Simulation summary

When MoSSe (space group P21/m) is calculated with rVV10, the electronic density of states near the Fermi level (within about 0.2 eV) is 0.290 states/eV per atom.
We ran DFT (r2SCAN) on Mg2CuSn (space group P4/mmm) and found that its atomic volume is 19.3 Å3/atom.
We ran PET-OMat-S (machine-learned potential) on Lu3AgGa2 (space group P4/mmm) (remark: doubtful: it relaxed to a cell whose proportions differ from the given one's by over 8%; without LO-TO splitting) and found that its maximum zone-center phonon frequency (no LO-TO splitting) is 152 cm-1.
We ran revM06 on Ruddlesden–Popper Sr3Ti2O7 and found that its calculated E_gap is 5.48 eV. Measurements on it find an optical gap of 3.22 eV (taken as an indirect gap, at an unstated temperature, by photocurrent spectroscopy).
We ran HISS+SOC on Ta2NbWC3 (space group R3m) and found that its calculated E_gap is 0.00 eV.
When Ti2Nb2SeS (space group Imma) is calculated with vdW-DF3-opt2, the atomic volume is 17.5 Å3/atom.
We ran mBEEF on YMn2Si2 (space group I4/mmm) and found that its electronic density of states near the Fermi level (within about 0.2 eV) is 0.544 states/eV per atom, its spin polarization near EF is -35.84 % and its largest local magnetic moment (spin contribution) is 2.456 Bohr magnetons. As measured, it has an ordered moment of 2.4 μB (for Mn).
When CdIn2GeSbAs3 (space group Cm) (+1.5% uniaxial strain along [010]) is calculated with DFT (PBEsol) (remark: doubtful: differences from other cells or methods may come from unequal k-meshes, smearings or other settings; without LO-TO splitting), the maximum zone-center phonon frequency (no LO-TO splitting) is 247 cm-1.